Compound; Symmetry; Case; Functional; Volume per atom [Å³ per atom]; measured
wurtzite AlN; P63mc; +1% biaxial strain in the (0001) plane; r2SCAN+D4; 10.5; unstrained AlN (P63mc): volume 10.43 Å³/atom (diffraction)